First-principles data

Crystal	Symmetry	expt.	Method	Average volume per atom [Å³ per atom]
Na2O	Pnma, No. 62	Na2O (Fm-3m): volume 14.25 Å³/atom (diffraction)	DFT (r2SCAN)	15.9
Al5Cs2F17	Cmmm, No. 65	-	r2SCAN+rVV10	13.5
AgCaSb	Pnma, No. 62	volume 24.75 Å³/atom (diffraction)	DFT (PBE)	25.3
Ta3SnS6	P63/mcm, No. 193	-	DFT (r2SCAN)	21.2
Mn4Sc3LuSi4	Pm, No. 6	-	DFT (r2SCAN)	16.9
PbLiF3	Pm-3m, No. 221	-	DFT (PBE)	12.1
Li3Al2P3O12	P1, No. 1	-	DFT (r2SCAN)	12.2
CoLi2Ge	F-43m, No. 216	-	DFT (r2SCAN)	12.9
ScNbO4	P-421m	-	DFT (r2SCAN)	11.9
CoYSi3	Cmcm, No. 63	-	DFT (r2SCAN)	15.6
alpha-Sn2Pd	-	volume 21.37 Å³/atom (diffraction)	DFT (r2SCAN)	21.8
CuCdO2	P21/m	-	DFT (r2SCAN)	12.7